Calculated properties

## C8O4S2 (#58)
rVV10 results
remark: without LO-TO splitting
highest optical phonon frequency at Γ: 1770 cm-1

## K2SrCd2Te4 (#12), biaxial ε∥ = -0.8%, (010) plane
DFT-r2SCAN results
electron band mass: 0.24 mₑ

## BiAs2InSe2Te4 (#6)
rev-vdW-DF2 results
cell volume per atom: 29.0 A^3/atom

## HfTi3Bi2P2 (#156)
DFT-PBEsol results
cell volume per atom: 18.9 A^3/atom

## Cs2LiInCl6 (Fm-3m)
optPBE-vdW results
cell volume per atom: 28.2 A^3/atom
experiment: Cs2LiInCl6 (R-3m): volume 28.02 Å³/atom (diffraction)

## ZnSnO3 (#127)
DFT-r2SCAN results
E_f: -1.41 eV per atom

## TiHf2NbO8 (#21)
MACE-MPA-0 (machine-learned potential) results
cell volume per atom: 13.5 A^3/atom

## SrMnNiGe2 (F222), F222 order
PET-OMat-S (machine-learned potential) results
polycrystalline shear wave velocity: 2.387 km s⁻¹
elastic Debye temperature θD: 295.3 K